DFT results

SnSSe in Cm, No. 8 by PET-MAD-S 1.6+D3(BJ) (machine-learned potential) -> enthalpy of formation -0.51 eV per atom
Y2Ru2O7 in Fd-3m, neutral O vacancy (next to 4 Y), 44-atom cell, from the pure elements by LDA -> defect formation energy 6.49 eV
VCo2Sn in Fm-3m, Sb substituting for Sn, 1 in 8 by PBEsol -> lattice parameter a 5.938 Å, doped-site bond distance d_avg, averaged over the 8 nearest neighbours 2.547 Å, ΔV_atom/V_atom 0.072 %
Zr2As3PS12 in Pm by PBE (remark: doubtful) -> static εr 12.5
AgAl5 in C2/m, No. 12 by MACE-MPA-0 (machine-learned potential) -> enthalpy of formation 0.00 eV per atom
YNbO4 in Imm2, (010) surface, 9.9 Å film by HSE06@PBE -> calculated Eg^dir 5.201 eV; vs lab value: bulk YNbO4 (monoclinic fergusonite, C2/c): band gap 4.55 eV (powder, UV-vis diffuse reflectance)
Cd4HgS5 in R3m, (11-20) surface, 6.3 Å film by PBE -> electron affinity (EA) 4.31 eV
MoSBr (001) in F-43m, No. 216, thickness t = 10.1 Å by PET-OMat-S (machine-learned potential) -> surface energy per unit area 0.24 J m-2